Calculated properties

Q: What does MACE-MPA-0 (machine-learned potential) give for Nb5CN4 (P-6m2)?
A: The isotropic shear modulus μ (Hill approximation) is 140.3 GPa, the isotropic Young's modulus in the Voigt–Reuss–Hill (VRH) scheme is 372.5 GPa, the stiffness matrix element C11 is 579.6 GPa, the stiffness matrix element C12 is 264.1 GPa, the stiffness matrix element C13 is 221.2 GPa and the stiffness matrix element C33 is 673.9 GPa.

Task: estimate the SevenNet-0 (machine-learned potential) result for hexagonal InNi2Sb (P-6m2, No. 187).
Answer: isotropic shear modulus μ (Hill approximation) 27.50 GPa, isotropic Young's modulus in the Voigt–Reuss–Hill (VRH) scheme 76.22 GPa, stiffness matrix element C11 138.4 GPa, stiffness matrix element C12 102.8 GPa, stiffness matrix element C13 87.95 GPa and stiffness matrix element C33 167.5 GPa

Q: What does DFT (LDA) give for hexagonal Sn2SbBr (P-6m2, No. 187)?
A: The isotropic shear modulus μ (Hill approximation) is 17.43 GPa, the isotropic Young's modulus in the Voigt–Reuss–Hill (VRH) scheme is 46.09 GPa, the stiffness matrix element C11 is 56.45 GPa, the stiffness matrix element C12 is 31.07 GPa, the stiffness matrix element C13 is 36.50 GPa and the stiffness matrix element C33 is 72.57 GPa.

Q: What does PET-MAD-S 1.6 (machine-learned potential) give for orthorhombic Cd2BeS2Se (Imm2, No. 44)?
A: The isotropic shear modulus μ (Hill approximation) is 25.54 GPa, the isotropic Young's modulus in the Voigt–Reuss–Hill (VRH) scheme is 67.77 GPa, the Poisson's ratio νH in the Hill approximation is 0.327, the longitudinal acoustic velocity (polycrystalline average) is 4.588 km s⁻¹, the isotropic aggregate VS is 2.328 km s⁻¹ and the Debye temperature derived from elastic moduli is 276.7 K.

Task: estimate the PET-OMat-S+D3(BJ) (machine-learned potential) result for trigonal HfZrS4 (P-3m1, No. 164) (same cell size and shape as HfTiS4).
Answer: isotropic shear modulus μ (Hill approximation) 37.35 GPa, isotropic Young's modulus in the Voigt–Reuss–Hill (VRH) scheme 93.01 GPa, stiffness matrix element C11 156.1 GPa, stiffness matrix element C12 40.53 GPa, stiffness matrix element C13 20.69 GPa and stiffness matrix element C33 93.83 GPa

Task: estimate the PET-OMat-S (machine-learned potential) result for V3Ti2Ge3 (P63/mcm).
Answer: isotropic shear modulus μ (Hill approximation) 67.99 GPa, isotropic Young's modulus in the Voigt–Reuss–Hill (VRH) scheme 175.2 GPa, stiffness matrix element C11 270.5 GPa, stiffness matrix element C12 118.2 GPa, stiffness matrix element C13 53.80 GPa and stiffness matrix element C33 260.0 GPa

Task: estimate the PET-OMat-S (machine-learned potential) result for tetragonal MnFeSb (P4/nmm, No. 129).
Answer: isotropic shear modulus μ (Hill approximation) 35.43 GPa, isotropic Young's modulus in the Voigt–Reuss–Hill (VRH) scheme 93.53 GPa, stiffness matrix element C11 146.8 GPa, stiffness matrix element C12 40.29 GPa, stiffness matrix element C13 64.09 GPa and stiffness matrix element C33 152.3 GPa

Task: estimate the PET-MAD-S 1.6 (machine-learned potential) result for tetragonal RbWN2F (P4/mmm, No. 123).
Answer: isotropic shear modulus μ (Hill approximation) 114.3 GPa, isotropic Young's modulus in the Voigt–Reuss–Hill (VRH) scheme 273.8 GPa, stiffness matrix element C11 467.5 GPa, stiffness matrix element C12 84.09 GPa, stiffness matrix element C13 38.42 GPa and stiffness matrix element C33 213.2 GPa

Task: estimate the MACE-MPA-0 (machine-learned potential) result for cubic In4PN3 (P-43m, No. 215).
Answer: isotropic shear modulus μ (Hill approximation) 37.30 GPa, isotropic Young's modulus in the Voigt–Reuss–Hill (VRH) scheme 100.3 GPa, stiffness matrix element C11 138.0 GPa, stiffness matrix element C12 92.75 GPa, stiffness matrix element C44 52.13 GPa and Poisson's ratio νH in the Hill approximation 0.345

Task: estimate the WC result for chalcopyrite ZnSiAs2 (I-42d).
Answer: isotropic shear modulus μ (Hill approximation) 44.12 GPa, isotropic Young's modulus in the Voigt–Reuss–Hill (VRH) scheme 112.5 GPa, stiffness matrix element C11 125.3 GPa, stiffness matrix element C12 63.79 GPa and stiffness matrix element C13 63.25 GPa

Q: What does PET-OMat-S (machine-learned potential) give for monoclinic TiNb5 (P2/m, No. 10)?
A: The isotropic shear modulus μ (Hill approximation) is 19.32 GPa and the isotropic Young's modulus in the Voigt–Reuss–Hill (VRH) scheme is 55.66 GPa.

Q: What does PET-OMat-S (machine-learned potential) give for Hg6SSe2Te3 (P3m1)?
A: The isotropic shear modulus μ (Hill approximation) is 13.40 GPa, the isotropic Young's modulus in the Voigt–Reuss–Hill (VRH) scheme is 35.82 GPa, the stiffness matrix element C11 is 58.39 GPa, the stiffness matrix element C12 is 26.22 GPa, the stiffness matrix element C13 is 23.72 GPa and the stiffness matrix element C33 is 64.30 GPa.

Q: What does GFN1-xTB (tight binding) give for tetragonal Al3PAs2 (I-4m2, No. 119)?
A: The isotropic shear modulus μ (Hill approximation) is 31.25 GPa, the isotropic Young's modulus in the Voigt–Reuss–Hill (VRH) scheme is 81.32 GPa, the stiffness matrix element C11 is 118.0 GPa, the stiffness matrix element C12 is 32.12 GPa, the stiffness matrix element C13 is 54.63 GPa and the stiffness matrix element C33 is 95.26 GPa.

Q: What does MACE-MPA-0+D3(BJ) (machine-learned potential) give for tetragonal LuTaO4 (I-4m2, No. 119)?
A: The isotropic shear modulus μ (Hill approximation) is 49.32 GPa, the isotropic Young's modulus in the Voigt–Reuss–Hill (VRH) scheme is 135.2 GPa, the stiffness matrix element C11 is 344.3 GPa, the stiffness matrix element C12 is 97.07 GPa, the stiffness matrix element C13 is 128.7 GPa and the stiffness matrix element C33 is 208.9 GPa.

Q: What does MACE-MPA-0+D3(BJ) (machine-learned potential) give for monoclinic MgH4ZnO4 (P2/m, No. 10)?
A: The isotropic shear modulus μ (Hill approximation) is 28.34 GPa, the isotropic Young's modulus in the Voigt–Reuss–Hill (VRH) scheme is 75.17 GPa and the Poisson's ratio νH in the Hill approximation is 0.326.

Q: What does PET-OMat-S (machine-learned potential) give for cubic Hf3N4 (I-43d, No. 220)?
A: The isotropic shear modulus μ (Hill approximation) is 30.16 GPa, the isotropic Young's modulus in the Voigt–Reuss–Hill (VRH) scheme is 84.63 GPa, the stiffness matrix element C11 is 165.5 GPa, the stiffness matrix element C12 is 135.7 GPa and the stiffness matrix element C44 is 48.22 GPa.

Task: estimate the PET-OMAD-S+D3(BJ) (machine-learned potential) result for tetragonal GaAlN2 (P-4m2, No. 115).
Answer: isotropic shear modulus μ (Hill approximation) 106.5 GPa, isotropic Young's modulus in the Voigt–Reuss–Hill (VRH) scheme 270.4 GPa, stiffness matrix element C11 368.9 GPa, stiffness matrix element C12 64.42 GPa, stiffness matrix element C13 154.9 GPa and stiffness matrix element C33 272.3 GPa

Task: estimate the DFT (PBE) result for cubic SnS (Fm-3m, No. 225) (same cell size and shape as PbS).
Answer: isotropic shear modulus μ (Hill approximation) 26.86 GPa, isotropic Young's modulus in the Voigt–Reuss–Hill (VRH) scheme 65.35 GPa, stiffness matrix element C11 89.20 GPa, stiffness matrix element C12 13.02 GPa, stiffness matrix element C44 21.20 GPa and Poisson's ratio νH in the Hill approximation 0.216
Experiment gives unstrained SnS (Pnma) a shear modulus of 14.5 GPa (ultrasonic pulse echo), a Young's modulus of 39.6 GPa (ultrasonic pulse echo) and a Poisson's ratio of 0.251 (polycrystal, 97% dense, ultrasonic longitudinal and transverse speeds).

Task: estimate the DFT (LDA) result for InAlGa2As2Bi2 (Pm) (remark: doubtful).
Answer: isotropic shear modulus μ (Hill approximation) 27.94 GPa, isotropic Young's modulus in the Voigt–Reuss–Hill (VRH) scheme 71.60 GPa, Poisson's ratio νH in the Hill approximation 0.282, longitudinal acoustic velocity (polycrystalline average) 3.790 km s⁻¹, isotropic aggregate VS 2.089 km s⁻¹ and Debye temperature derived from elastic moduli 229.6 K

Task: estimate the MACE-MPA-0 (machine-learned potential) result for rocksalt NbC (same cell size and shape as NbN).
Answer: isotropic shear modulus μ (Hill approximation) 195.3 GPa, isotropic Young's modulus in the Voigt–Reuss–Hill (VRH) scheme 502.3 GPa, stiffness matrix element C11 774.0 GPa, stiffness matrix element C12 199.9 GPa, stiffness matrix element C44 150.2 GPa and Poisson's ratio νH in the Hill approximation 0.286
Experimentally, unstrained NbC (B1, Fm-3m) has a shear modulus of 188 GPa (300 K). Experimentally, unstrained NbC (Fm-3m) has a Young's modulus of 580 GPa and a Poisson's ratio of 0.22 (experiment of Brown et al. 1966). Experimentally, unstrained NbC (rock salt, Fm-3m) has a C11 of 620 GPa (single crystal), a C12 of 200 GPa (single crystal) and a C44 of 150 GPa (single crystal).

Q: What does SevenNet-l3i5 (machine-learned potential) give for Ba4Co2P3Cl3 (C2/m)?
A: The isotropic shear modulus μ (Hill approximation) is 13.80 GPa and the isotropic Young's modulus in the Voigt–Reuss–Hill (VRH) scheme is 36.17 GPa.

Q: What does PET-OMat-S (machine-learned potential) give for γ-TiAl?
A: The isotropic shear modulus μ (Hill approximation) is 62.19 GPa, the isotropic Young's modulus in the Voigt–Reuss–Hill (VRH) scheme is 157.0 GPa, the stiffness matrix element C11 is 181.2 GPa, the stiffness matrix element C12 is 62.26 GPa, the stiffness matrix element C13 is 90.26 GPa and the stiffness matrix element C33 is 144.7 GPa.
As measured, TiAl (L1_0, P4/mmm) has a Young's modulus of 173 GPa (298 K). As measured, TiAl (γ, P4/mmm) has a shear modulus of 75.7 GPa (298 K).

Task: estimate the DFT (r2SCAN) result for marcasite-type RuSb2 (Pnnm).
Answer: isotropic shear modulus μ (Hill approximation) 88.66 GPa, isotropic Young's modulus in the Voigt–Reuss–Hill (VRH) scheme 215.7 GPa, Poisson's ratio νH in the Hill approximation 0.216, longitudinal acoustic velocity (polycrystalline average) 5.254 km s⁻¹, isotropic aggregate VS 3.161 km s⁻¹ and Debye temperature derived from elastic moduli 374.3 K
When it is measured, the Debye temperature is 359 K (single crystal, calorimetric, specific heat).

Q: What does MACE-MPA-0 (machine-learned potential) give for CoAg (P2/m)?
A: The isotropic shear modulus μ (Hill approximation) is 45.28 GPa, the isotropic Young's modulus in the Voigt–Reuss–Hill (VRH) scheme is 121.5 GPa, the Poisson's ratio νH in the Hill approximation is 0.342, the longitudinal acoustic velocity (polycrystalline average) is 4.451 km s⁻¹, the isotropic aggregate VS is 2.184 km s⁻¹ and the Debye temperature derived from elastic moduli is 298.8 K.

Q: What does MACE-MPA-0 (machine-learned potential) give for rhombohedral YAl3O6 (R3, No. 146)?
A: The isotropic shear modulus μ (Hill approximation) is 97.00 GPa, the isotropic Young's modulus in the Voigt–Reuss–Hill (VRH) scheme is 247.6 GPa, the stiffness matrix element C11 is 359.4 GPa, the stiffness matrix element C12 is 151.3 GPa, the stiffness matrix element C13 is 91.16 GPa and the stiffness matrix element C33 is 294.0 GPa.

Task: estimate the DFT (PBEsol) result for wurtzite AlP (P63mc).
Answer: isotropic shear modulus μ (Hill approximation) 44.31 GPa, isotropic Young's modulus in the Voigt–Reuss–Hill (VRH) scheme 113.6 GPa, stiffness matrix element C11 152.3 GPa, stiffness matrix element C12 61.01 GPa and stiffness matrix element C13 45.70 GPa

Q: What does PBE+D4 give for In4TeSe2S (P3m1)?
A: The isotropic shear modulus μ (Hill approximation) is 14.67 GPa, the isotropic Young's modulus in the Voigt–Reuss–Hill (VRH) scheme is 37.56 GPa, the stiffness matrix element C11 is 61.64 GPa, the stiffness matrix element C12 is 20.34 GPa and the stiffness matrix element C13 is 14.47 GPa.

Task: estimate the SevenNet-0+D3(BJ) (machine-learned potential) result for orthorhombic GaSBr (Pmmn, No. 59).
Answer: isotropic shear modulus μ (Hill approximation) 16.39 GPa, isotropic Young's modulus in the Voigt–Reuss–Hill (VRH) scheme 40.76 GPa and Poisson's ratio νH in the Hill approximation 0.243

Q: What does SevenNet-l3i5+D3(BJ) (machine-learned potential) give for Cd3Mg4S4Se3 (R3m)?
A: The isotropic shear modulus μ (Hill approximation) is 14.01 GPa, the isotropic Young's modulus in the Voigt–Reuss–Hill (VRH) scheme is 38.63 GPa, the stiffness matrix element C11 is 76.90 GPa, the stiffness matrix element C12 is 44.50 GPa, the stiffness matrix element C13 is 38.08 GPa and the stiffness matrix element C33 is 82.61 GPa.

Task: estimate the PET-OMat-S (machine-learned potential) result for trigonal Au4CoAgSn6 (P3m1, No. 156).
Answer: isotropic shear modulus μ (Hill approximation) 19.94 GPa, isotropic Young's modulus in the Voigt–Reuss–Hill (VRH) scheme 54.56 GPa, stiffness matrix element C11 86.44 GPa, stiffness matrix element C12 60.73 GPa, stiffness matrix element C13 52.03 GPa and stiffness matrix element C33 122.7 GPa

Task: estimate the DFT (PBEsol) result for trigonal Ag2InScO4 (P-3m1, No. 164).
Answer: isotropic shear modulus μ (Hill approximation) 35.63 GPa, isotropic Young's modulus in the Voigt–Reuss–Hill (VRH) scheme 97.98 GPa, stiffness matrix element C11 189.5 GPa, stiffness matrix element C12 71.18 GPa and stiffness matrix element C13 91.38 GPa

Q: What does CHGNet 0.3.0 (machine-learned potential) give for hexagonal WSi2?
A: The isotropic shear modulus μ (Hill approximation) is 23.14 GPa, the isotropic Young's modulus in the Voigt–Reuss–Hill (VRH) scheme is 65.66 GPa, the stiffness matrix element C11 is 178.5 GPa, the stiffness matrix element C12 is 118.7 GPa, the stiffness matrix element C13 is 104.1 GPa and the stiffness matrix element C33 is 206.6 GPa.
In the lab, WSi2 (I4/mmm) shows a shear modulus of 204 GPa. In the lab, WSi2 (tetragonal, I4/mmm) shows a Young's modulus of 438 GPa.